{"formula": "Al₂ScN₃", "sg": "P3m1", "case": "on the lattice of Al2GaN3", "xc": "PBEsol", "remark": "without LO-TO splitting", "maximum zone-center phonon frequency (no LO-TO splitting) [cm-1]": 871}
{"formula": "CdSn₃O₄", "case": "two-dimensional crystal", "xc": "PBEsol", "remark": "doubtful", "ionization potential (IP) [eV]": 5.2}
{"formula": "CdZnCl₄", "case": "two-dimensional crystal, +1.2% biaxial strain in its plane", "xc": "LDA", "strain-induced change in total energy [meV atom⁻¹]": 1.820, "mean in-plane stress (σxx + σyy)/2 (negative in compression) [N/m]": 0.622}
{"formula": "W3SnSSe7", "sg": "P3m1", "case": "-2.4% biaxial strain in the (0001) plane", "xc": "LDA", "average DOS within approximately ±0.4 eV of the Fermi level [states/eV per atom]": 0.241}
{"formula": "CdHgPBr", "sg": "Pmm2", "case": "+0.5% uniaxial strain along [010]", "xc": "MACE-MPA-0 (machine-learned potential)", "strain-induced change in total energy [meV atom⁻¹]": 0.156, "uniaxial tensile stress (negative in compression) [GPa]": 0.324}
{"formula": "β-NaS", "case": "at 2 GPa", "measured": "NaS (R-3m) at ambient pressure: volume 26.23 Å³/atom (diffraction)", "xc": "SevenNet-l3i5 (machine-learned potential)", "atomic volume [A^3/atom]": 21}
{"formula": "IrPtCo₂Cu₂", "sg": "P3m1", "xc": "SevenNet-l3i5 (machine-learned potential)", "atomic volume [A^3/atom]": 13}
{"formula": "Ta₂Ru₃Co₃", "sg": "Pmmm", "xc": "PBE", "lattice constant a [Å]": 3.764, "cell length b [Å]": 3.795, "lattice constant c [Å]": 7.545, "ρ_calc [g/cm3]": 12.97, "average distance from each atom to its closest neighbor [Å]": 2.640}
{"formula": "BiSbSTe₂", "sg": "Pm", "xc": "PBEsol", "atomic volume [A^3/atom]": 31}
{"formula": "InGaNSb", "sg": "P3m1", "case": "+0.5% biaxial strain in the (0001) plane", "xc": "PBEsol", "lattice constant a [Å]": 3.890, "lattice constant c [Å]": 6.580, "ρ_calc [g/cm3]": 6.168, "average distance from each atom to its closest neighbor [Å]": 2.186, "minimum first-shell distance around N [Å]": 1.932, "longest N bond length in the first coordination shell [Å]": 1.932}
{"formula": "CuAu-type InGaAs₂", "case": "+0.75% biaxial strain in the (001) plane", "xc": "PBE", "lattice constant a [Å]": 4.251, "lattice constant c [Å]": 5.942, "ρ_calc [g/cm3]": 5.171, "average distance from each atom to its closest neighbor [Å]": 2.564, "minimum first-shell distance around In [Å]": 2.656, "longest In bond length in the first coordination shell [Å]": 2.656}
{"formula": "Fe₂PtPd", "sg": "P4/mmm", "case": "no spin", "xc": "RPBE", "computed band gap [eV]": 0.0}
{"formula": "zinc-blende CdS", "case": "-3% biaxial strain in the (001) plane, other dimensions held", "measured": "unstrained CdS (sphalerite, F-43m): band gap 2.4 eV", "xc": "PBE+D3(BJ)", "computed band gap [eV]": 1.2}
{"formula": "ScInAl₂N₄", "sg": "P2/m", "xc": "LDA", "atomic volume [A^3/atom]": 10}
{"formula": "Ge₄SSe₂Te", "sg": "Pm", "xc": "GLLB-SC", "CBM effective mass [m₀]": 0.25}
{"formula": "ZnIn₂Se₄", "sg": "Aem2", "measured": "ZnIn2Se4 (I-4): band gap 1.82 eV", "xc": "PBEsol", "computed band gap [eV]": 0.8}
{"formula": "In₄ClSe₂S", "sg": "Cm", "xc": "MACE-MPA-0 (machine-learned potential)", "formation energy from the elements [eV/atom]": -0.5}
{"formula": "Sr4Sc2Ni2O9", "sg": "Fmmm", "xc": "r²SCAN", "total magnetic moment per atom [μB/atom]": 0.0}
{"formula": "CdGa₂S₄", "sg": "Fd-3m", "measured": "CdGa2S4 (I-4): highest zone-centre phonon 367 cm⁻¹ (infrared reflectivity)", "xc": "optB88-vdW", "remark": "without LO-TO splitting", "maximum zone-center phonon frequency (no LO-TO splitting) [cm-1]": 380}
{"formula": "wurtzite GaN", "sg": "P63mc", "case": "-1% uniaxial strain along [0001]", "measured": "unstrained GaN (P63mc): highest zone-centre phonon 692 cm⁻¹ (300 K, inelastic x-ray scattering)", "xc": "PBEsol", "remark": "without LO-TO splitting", "maximum zone-center phonon frequency (no LO-TO splitting) [cm-1]": 689}
{"formula": "In₃Ga₂AlN₆", "sg": "P3m1", "xc": "PET-OMat-S+D3(BJ) (machine-learned potential)", "formation energy from the elements [eV/atom]": -0.4}
{"formula": "alpha-LiH2N", "sg": "I-4", "xc": "r2SCAN+D4", "lowest zone-centre optic mode frequency (negative when imaginary) [cm-1]": 120.1, "direction-averaged optical dielectric constant": 2.613, "orientationally averaged refractive index in the long-wavelength limit": 1.617, "extraordinary minus ordinary refractive index": 0.013}
{"formula": "NaMnSb", "sg": "P4/nmm", "xc": "CHGNet 0.3.0 (machine-learned potential)", "atomic volume [A^3/atom]": 24}
{"formula": "211 MAX phase V₂AlC", "case": "+1% biaxial strain in the (0001) plane", "xc": "PBEsol", "average DOS within approximately ±0.2 eV of the Fermi level [states/eV per atom]": 0.559, "strain-induced change in total energy [meV atom⁻¹]": 2.246, "avg. in-plane stress (+ = tension) [GPa]": 3.524}
{"formula": "GaSb", "sg": "Pa-3", "xc": "LDA", "average DOS within approximately ±0.4 eV of the Fermi level [states/eV per atom]": 0.183}
{"formula": "InGaAlP₃", "sg": "Cm", "case": "-0.75% biaxial strain in the (100) plane", "xc": "HSE06@PBE", "computed band gap [eV]": 2.1}
{"formula": "NaK3H4", "sg": "Pmmm", "xc": "LDA", "atomic volume [A^3/atom]": 19}
{"formula": "tetragonal SrTiO₃", "sg": "I4/mcm", "case": "-3% biaxial strain in the (001) plane", "measured": "unstrained SrTiO3 (perovskite, I4/mcm): band gap 3.26 eV (single crystal, 3 K, optical absorption)", "xc": "AM05+U", "computed smallest direct gap [eV]": 2.537}
{"formula": "Sn₂ZnTe₃", "sg": "P-3m1", "xc": "r²SCAN", "lattice constant a [Å]": 4.350, "lattice constant c [Å]": 10.68, "ρ_calc [g/cm3]": 6.506, "average distance from each atom to its closest neighbor [Å]": 3.043}
{"formula": "ZrNb₄CrN₆", "sg": "P3m1", "xc": "PET-OMat-S (machine-learned potential)", "lowest zone-centre optic mode frequency (negative when imaginary) [cm-1]": 72.58}
{"formula": "Cs2Mg3N2S", "sg": "P6/mmm", "xc": "PET-OMat-S (machine-learned potential)", "formation energy from the elements [eV/atom]": -0.3}
{"formula": "ZrTa₂Mo₃C₆", "sg": "P2/m", "case": "+1.6% biaxial strain in the (001) plane", "xc": "PET-MAD-S 1.6 (machine-learned potential)", "strain-induced change in total energy [meV atom⁻¹]": 6.426, "avg. in-plane stress (+ = tension) [GPa]": 6.106}